First-principles data

orthorhombic Co2P(001) surface (Pnma, #62), 13.1 Å film by PBE+rVV10L => density of states within about 0.2 eV of the Fermi level 1.197 states/eV per atom
β-FeB (Pnma, #62) by BLYP => density of states within about 0.2 eV of the Fermi level 0.811 states/eV per atom, spin polarisation near the Fermi level -65.27 %, largest spin moment on one atom 1.258 μB; vs expt.: ordered moment = 1.1 μB (for Fe, 4 K, magnetisation)
γ-MoC by PBEsol => density of states within about 0.2 eV of the Fermi level 0.219 states/eV per atom, mean Fermi velocity 5.495 10⁵ m/s
orthorhombic VNbS4(010) surface (Cmmm, #65), 16.6 Å film by vdW-DF-cx => density of states within about 0.2 eV of the Fermi level 0.606 states/eV per atom